Calculated properties

Crystal; Symmetry; Case; measured; Functional; Remark; Result
Ag2CdGeCl6; #146; -; -; B3PW91; -; computed minimum vertical band gap 4.236 eV
MgZn3O4; #115; -; Mg0.25Zn0.75O (alloy, wurtzite, P63mc): band gap 3.8 eV (film, 300 K, optical absorption); QSGW; -; computed minimum vertical band gap 4.547 eV
AlIn3O6; #146; -; -; r²SCAN; doubtful; harmonic average of the effective mass of holes over crystal directions 2.755 m0
Na2Al2Po3Te; Fmm2; -; -; r²SCAN; -; average electron effective mass 0.28 m0
Be3N2; P63/mmc; +2.4% biaxial strain in the (0001) plane; -; GGA-PBEsol; without LO-TO splitting; maximum zone-center phonon frequency (no LO-TO splitting) 1124 cm⁻¹
In3GaAl2P2As4; #1; -; -; GGA-PBEsol; -; "harmonic average of the effective mass of holes over crystal directions 0.141 m0; G_VRH 35.00 GPa; E_VRH 89.45 GPa; highest Γ-point phonon frequency of the simulation cell 418.1 cm⁻¹; ΔE_mix vs. Cm Ga2AlPAs2 and Cm In2AlPAs2 3.773 meV atom⁻¹; Hill-averaged Poisson ratio 0.278"
RaSnF6; #148; P = 3 GPa; -; r2SCAN+D3(BJ); -; "lowest zone-centre optic mode frequency (negative when imaginary) 101.7 cm⁻¹; ε_∞ (isotropic average) 2.412; n_avg (long-wavelength limit, mean over directions) 1.553; birefringence (n_e − n_o) 0.029"
YTiN2; R-3m; -; -; GGA-PBEsol; -; Debye temperature derived from elastic moduli 751.4 K
K2Cu2SeS; #12; -; -; PET-MAD-S 1.6 (machine-learned potential); -; cell volume per atom 22.9 Å^3/atom
MgWPt2; #123; -; -; r²SCAN; doubtful; mean Fermi speed 5.678 10⁵ m/s
Al2SnSe; #122; -; -; PET-MAD-S 1.6 (machine-learned potential); -; cell volume per atom 26.7 Å^3/atom
Pb3CdSTe3; #38; -; -; PET-OMAD-S (machine-learned potential); -; cell volume per atom 31.6 Å^3/atom
Ba2CaSbBr2Cl; P4/mmm; -; -; HSE; -; average electron effective mass 0.44 m0
In2Al2NAs3; #115; -; -; GGA-PBEsol; -; formation energy -0.17 eV atom⁻¹
SiSn; #186; (0001) in-plane biaxial strain of +2%; -; r2SCANh; -; cell volume per atom 27.9 Å^3/atom
ScYAl2N4; P2/m; -; -; GGA-PBEsol; -; cell volume per atom 10.5 Å^3/atom
B2 PdAl; Pm-3m; +1.2% biaxial strain in the (001) plane; -; r2SCAN+rVV10; doubtful: the k-mesh, or the interpolation on it, may be too coarse; cell volume per atom 14.2 Å^3/atom
Cl; #14; P = 1.5 GPa; -; LDA; -; lowest zone-centre optic mode frequency (negative when imaginary) 70.38 cm⁻¹
TaNb3Mo4; #47; uniaxial [010] strain of +1.6%, laterally clamped; -; r2SCAN+SOC; -; "electronic DOS in a window of about ±0.2 eV centered on the Fermi energy 0.605 states/eV per atom; strain energy per atom 4.236 meV atom⁻¹; longitudinal stress in uniaxial tension (+) or compression (−) 4.878 GPa"
ScAuCo4; F-43m; -; -; SevenNet-l3i5 (machine-learned potential); -; formation energy -0.21 eV atom⁻¹
CdRhNiPb; #216; -; -; r2SCAN+SOC; -; electronic DOS in a window of about ±0.2 eV centered on the Fermi energy 0.783 states/eV per atom
Li2HgGeS2Te2; C2; -; -; PBEsol+D3(BJ); -; formation energy -0.60 eV atom⁻¹
Zr4V3CrGe4; #12; P = 5 GPa; -; HISS; -; cell volume per atom 15.9 Å^3/atom
Hg2AsI2; #2; P = 8 GPa; -; rVV10; -; cell volume per atom 27.7 Å^3/atom